Calculated properties

HSE06 hybrid DFT predicts that CsTl₄BrF₄ (space group R3̄m) has a calculated band gap of 2.89 eV.
HSE06 hybrid DFT predicts that LiTmO₂ (space group I4₁/amd) (remark: 4f levels left out) has a calculated band gap of 6.01 eV.
r2SCANh predicts that Cu₄B₁₂S₇ (space group I2₁2₁2₁) has a calculated band gap of 1.88 eV.
HSE06 hybrid DFT gives CsAl(SO₄)₂ (space group P3̄m1) a calculated band gap of 7.59 eV.
Measurements on LiInS2 (Pna21) find a band gap of 3.59 eV (298 K). an optimally tuned hybrid with spin-orbit coupling predicts that LiInS₂ (space group Pm) has a calculated band gap of 3.23 eV.
HSEsol predicts that NaTlSe₂ (space group R3̄m) has a calculated band gap of 0.79 eV.
DFT (PBE) gives NiBeB (space group Cmcm) a calculated band gap of 0.00 eV.
HSE06 with spin-orbit coupling gives Sr4Bi2O (space group I4mm) a calculated band gap of 0.88 eV.
r2SCAN meta-GGA predicts that CsNpO₄ (space group P4/nmm) has a calculated band gap of 1.02 eV.
r2SCAN meta-GGA predicts that Mg₅Ag (space group R32) has a calculated band gap of 0.00 eV.
HSE06+D3 gives LiAuBr₄ (space group C2/c) a calculated band gap of 1.86 eV.
r2SCAN meta-GGA gives Pr8Ru4I3 (space group R-3m) (remark: 4f levels left out) a calculated band gap of 0.00 eV.
HSE06 hybrid DFT predicts that Cu3Hg2S2Cl3 (space group C2/m) has a calculated band gap of 1.83 eV.
r2SCAN meta-GGA predicts that YTh2B6 (space group P6/mmm) has a calculated band gap of 0.00 eV.
HSE06 hybrid DFT gives CaBe₂P₂ (space group P3̄m1) a calculated band gap of 1.38 eV.
HSE06 hybrid DFT gives KNbO₂ (space group P6₃/mmc) a calculated band gap of 1.88 eV.
HSE06 hybrid DFT gives LiCo₂O₄ (space group I4₁/amd) a calculated band gap of 2.32 eV.
GW (G0W0 from r2SCAN) predicts that ZnBe₃ReN₅ (space group P2₁) has a calculated band gap of 2.39 eV.
r2SCAN meta-GGA gives NaGeH₃ (space group R3m) a calculated band gap of 2.76 eV.
HSE06 hybrid DFT gives Rb₂AgGaBr₆ (space group I4/m) a calculated band gap of 1.47 eV.
HSE06 hybrid DFT gives Ca₃Ag₂Zn₂P₄ (space group P3̄m1) a calculated band gap of 0.08 eV.
Measurements on Ba2YCu3O6 (P4/mmm) find an optical gap of 1.5 eV (single crystal, 300 K, approximate absorption edge, reflectance-derived optical conductivity). r2SCAN meta-GGA predicts that tetragonal Ba₂YCu₃O₆ has a calculated band gap of 0.11 eV.
HSE06 hybrid DFT predicts that S₂O₇I₃Cl₃ (space group P1) has a calculated band gap of 3.05 eV.
As measured, CuAlCl4 (P-42c) has an optical gap of 4.39 eV (powder, diffuse reflectance). HSE06 hybrid DFT gives α-CuAlCl₄ a calculated band gap of 4.49 eV.
PBE0 predicts that SrSiF6 (space group R-3m) has a calculated band gap of 10.71 eV.
HSE06 hybrid DFT predicts that LaSeCl (space group Pnma) has a calculated band gap of 2.09 eV.
HSE06 hybrid DFT gives KPdS₂ (space group C2/m) a calculated band gap of 2.05 eV.
HSE06 hybrid DFT predicts that Rb₂ZnSiTe₄ (space group I4̄2m) has a calculated band gap of 1.87 eV.
r2SCAN meta-GGA predicts that CaCoH₃ (space group Pm3̄m) has a calculated band gap of 1.97 eV.
r2SCAN+rVV10 gives CsSrBi (space group P6̄2m) a calculated band gap of 0.11 eV.
DFT (PBE) gives ZrNi3 (space group R-3m) a calculated band gap of 0.00 eV.
HSE06 hybrid DFT predicts that SrHg₂F₆ (space group P6̄2m) has a calculated band gap of 3.63 eV.